Calculated properties

## tetragonal V₂O₂Te [I4₁md], at 15 GPa
MACE-MPA-0 (machine-learned potential) results
volume: 14.4 Å³/atom

## monoclinic cuprous chromite [C2/m]
PBEsol results
volume: 10.5 Å³/atom
measured: CuCrO2 (R-3m): volume 10.91 Å³/atom (diffraction)